* ordered InAl0.5Ga0.5O3 [Cm]: HSE06@PBE computed minimum direct band gap 3.929 eV
* RbScHf2O6 [Amm2]: r2SCANh computed minimum direct band gap 5.143 eV
* Ga4P3As [Amm2], at 1.5 GPa: PBE0@PBE computed minimum direct band gap 2.741 eV
* orthorhombic GaIn<sub>2</sub>N<sub>3</sub> [Imm2, No. 44]: PBEsol (remark: doubtful: the gap is so narrow that the bands may be crossed or inverted) computed minimum direct band gap 0.022 eV
* tetragonal ScInN<sub>2</sub> [P4/mmm, No. 123]: r2SCAN+rVV10 computed minimum direct band gap 1.357 eV
* tetragonal GaAlAs<sub>2</sub> [P-4m2, No. 115], (001)-plane biaxial strain: +0.8%: HSE06@PBE computed minimum direct band gap 1.754 eV
* hexagonal Pb<sub>6</sub>S<sub>5</sub>Se [P-6m2, No. 187]: PBE computed minimum direct band gap 1.262 eV
* 2H delafossite GaCuO<sub>2</sub>: WC computed minimum direct band gap 1.644 eV [measured: GaCuO2 (Pna21): band gap 1.47 eV (powder, diffuse reflectance absorption edge)]
* monoclinic Al<sub>3</sub>PAsSb [Cm, No. 8], (001)-plane biaxial strain: +1.5%: PBE0 computed minimum direct band gap 2.221 eV
* Cu2GaScO4 [P-3m1], on the lattice of Cu2GaAlO4: PBEsol0 computed minimum direct band gap 4.002 eV
* chalcopyrite GaAgSe<sub>2</sub>, (001)-plane biaxial strain: -2.4%: HSE06@PBE computed minimum direct band gap 1.318 eV [measured: unstrained GaAgSe2 (I-42d): band gap 1.8 eV (powder, optical band gap)]
* Sb<sub>2</sub>S<sub>3</sub>, two-dimensional crystal, isotropic in-plane strain of +2.4%: HSE06@PBE computed minimum direct band gap 2.033 eV